| compound | symmetry | experimental value | theory | average volume per atom [Å³ per atom] |
|---|---|---|---|---|
| ordered Mg0.2Hg0.8Te | Cmc21 | - | r²SCAN+rVV10 | 34.5 |
| brannerite CeTi2O6 | - | CeTi2O6 (C2/c): volume = 12.28 Å³/atom (diffraction) | r²SCAN | 12.4 |
| Hf4N5 | I4/m | - | r²SCAN+rVV10 | 12.4 |
| Zr4BN3 | Pm-3m | - | PBEsol | 12.3 |
| Pd9GaSn2 | I4mm | - | MS2 | 15.4 |
| TlAc4Te3 | I4/mmm | - | r²SCAN+rVV10 | 37.9 |
| LaFe2Ge2 | I4/mmm | - | r²SCAN | 18.3 |
| Li60Ta11NbO60 | C2/m | - | r²SCAN | 9.7 |
| CaSc2O4 | Pnma | volume = 12.20 Å³/atom (diffraction) | r²SCAN+rVV10 | 11.6 |
| Sr7Cu16MgO24 | Cm | - | r²SCAN+U | 12.9 |
| ZrMnPt6 | P4/mmm | - | r²SCAN | 15.6 |
| Na3Sn4S8 | C2/m | - | r²SCAN+rVV10 | 22.8 |